DFT results

DFT (PBEsol) predicts that an As atom occupying a S lattice site (AsS) (next to 2 Ac, 3 Na and 1 Y) in Na2AcYS4 [P2/m] (1 out of 16) has a calculated largest gap near EF of 1.359 eV and a calculated E_gap (HOMO-LUMO) of 0.000 eV.

PBEsol+DMFT predicts that the (001) surface of TaV2N [C2/m] (11.3 Å film) has a largest screened d-shell local moment in the paramagnetic phase of 1.425 μB, a max. d-shell μ_inst of 2.336 μB and an effective mass enhancement of 1.864.

DFT (PBEsol) predicts that a neutral Al vacancy (VAl) in CeAl2Ge2 [P-3m1] (30-atom supercell, elemental reference states) has a formation enthalpy of 0.75 eV.

r2SCAN meta-GGA predicts that a (100)-oriented Ti5PtZn2 surface [I4/mmm] (5.7 Å thick film) has a density of states within about 0.2 eV of the Fermi energy of 1.459 states/eV per atom.

r2SCAN meta-GGA predicts that the (110) surface of La5AgIn4 [P4/mmm] (7.8 Å film) has a mean NN distance of 3.337 Å, a z_max − z_min of the slab's atomic positions of 5.475 Å and a smallest interatomic separation of 3.136 Å.

v2-sregTM gives TiTa2Si5Ge [C2] a calculated E_gap of 0.00 eV.

r2SCAN+SOC predicts that Hf2Pt9Ga [P4/mmm] has a density of states within about 0.4 eV of the Fermi energy of 0.372 states/eV per atom.

DFT (PBEsol) predicts that magnesium hafnate (MgHfO3) [R-3] (remark: doubtful: two programs disagree under PBEsol) has an effective mass of electrons of 0.53 m_0.

DFT (PBEsol) gives a (100)-oriented PtAg2 surface [P2/m] (13.8 Å thick film) a calculated E_gap of 0.00 eV.

DFT (PBEsol) gives a (11-20)-oriented Cu3Al4 surface [R-3m] (5.6 Å thick film) a density of states within about 0.2 eV of the Fermi energy of 0.411 states/eV per atom.

r2SCAN meta-GGA predicts that a neutral Mn vacancy (VMn) in SrMnNiGe2 [I-4m2] (25-atom supercell, elemental reference states) has a formation enthalpy of 1.01 eV.

DFT (PBEsol) predicts that AgInSn [F-43m] has a volume per atom of 24.1 Å3/atom.

MEAM (force field) gives V2Pt [Fmmm] a min. optical phonon freq. at Γ (imag. as negative) of 190.8 cm⁻¹.

rev-vdW-DF2 predicts that Sb3Se4 [R-3m] has a density of states within about 0.4 eV of the Fermi energy of 0.375 states/eV per atom.

DFT (PBEsol) gives a (101)-oriented BaRh2Ge2 surface [I4/mmm] (11.8 Å thick film) a vacuum work function of 4.20 eV.

Experiment gives TmPt3 (Pm-3m) a volume of 16.48 Å³/atom (diffraction). r2SCAN meta-GGA gives TmPt3 [Pm-3m] a volume per atom of 16.9 Å3/atom.